- CdSiN2 in I-42d, #122, 8 GPa: r²SCAN volume change -3.766 %
- WRh2 in Immm, #71: PET-OMat-S (machine-learned potential) Hill-averaged shear modulus GH 119.8 GPa, Young's modulus (Voigt–Reuss–Hill average) 311.6 GPa, Hill-averaged Poisson ratio 0.300, polycrystalline longitudinal elastic wave velocity vl 5.339 km/s, aggregate shear-wave velocity VS 2.853 km/s, Debye characteristic temperature from elastic data 387.8 K
- BaCuSi in P63/mmc, #194: r²SCAN+SOC E_form -0.31 eV/atom
- TiNbIn in I4mm, #107, using the HfNbIn cell parameters: r²SCAN N(E) within ~0.2 eV of EF 1.196 states/eV per atom, average vF 2.402 10⁵ m/s, direction-averaged Drude plasma frequency 3.390 eV, unscreened plasma energy in the basal plane 3.765 eV, Drude plasma frequency for light polarized along c 2.475 eV, orientation-averaged ρλ product 11.97 10⁻¹⁶ Ω m²
- CsGaTe2 in P-1, #2: GGA-PBEsol lowest zone-center optical phonon frequency (negative if imaginary) 16.56 1/cm, average high-frequency dielectric constant 5.718, long-wavelength index of refraction (isotropic average) 2.391
- ordered Mg0.4Cd0.6Se in Cm, #8: GGA-PBEsol (remark: doubtful) low-frequency dielectric constant 9.3
- MgTa2O6 in Imm2: GGA-PBEsol (remark: without LO-TO splitting) maximum zone-center phonon frequency (no LO-TO splitting) 924 1/cm
- MgGa2Ge in P4/mmm, #123: WC (remark: doubtful) average vF 8.973 10⁵ m/s
- Ga9NAs8 in P31m: HSE calculated band gap 0.40 eV
- CsAgF6 in R-3m, at 1.5 GPa: GGA-PBEsol calculated band gap 1.60 eV
- RbKCaSnO4 in P2/m: optB88-vdW excess enthalpy over a mechanical mixture of P2/m K2CaSnO4 and P2/m Rb2CaSnO4 -12.46 meV per atom
- 8H-zinc monosulfide, (10-10) in-plane biaxial strain of -2.4%: MACE-MPA-0 (machine-learned potential) (remark: without LO-TO splitting) maximum zone-center phonon frequency (no LO-TO splitting) 333 1/cm; vs experiment: unstrained ZnS (F-43m): highest zone-centre phonon 277 cm⁻¹ (Raman scattering at room temperature)
- BaSi2 in P4332, +2.4% biaxial strain in the (001) plane: PET-OMat-S (machine-learned potential) cell volume per atom 26.5 Å3/atom; vs experiment: unstrained BaSi2 (P-3m1): volume 25.20 Å³/atom (diffraction)
- AuCd5 in P-62m, #189: GGA-PBEsol bulk modulus K 82 GPa
- MgCdZnO3 in P-3m1, #164: r²SCAN calculated direct gap Eg,dir 1.710 eV
- Y2Ga2AlN5 in R-3m, #166, using the Y2Sc2AlN5 cell parameters: GGA-PBEsol lowest zone-center optical phonon frequency (negative if imaginary) -213.6 1/cm
- L12 Pt3Cu in Pm-3m, #221: HSE N(E) within ~0.2 eV of EF 0.600 states/eV per atom
- NiPtAl2 in Fm-3m, #225: PET-OMat-S (machine-learned potential) (remark: without LO-TO splitting) maximum zone-center phonon frequency (no LO-TO splitting) 305 1/cm
- MgLaPd2Al in I-4m2, #119: GGA-PBEsol electron-phonon resistivity at 300 K 22.1 μΩ-cm
- Ni3Rh in Pm-3m, #221: PBEsol+DMFT calculated band gap 0.00 eV
- Ti4IrRh3Sb4 in P-43m: r²SCAN bulk modulus K 159 GPa
- Sc4S3O3 in C2, #5: PET-OMat-S (machine-learned potential) cell volume per atom 17.4 Å3/atom
- BaYIn2 in P4/mmm: PET-OMAD-S (machine-learned potential) cell volume per atom 30.6 Å3/atom
- CaCu4In in F-43m, #216, +1.5% uniaxial deformation along [001]: PET-OMat-S (machine-learned potential) lowest zone-center optical phonon frequency (negative if imaginary) 95.78 1/cm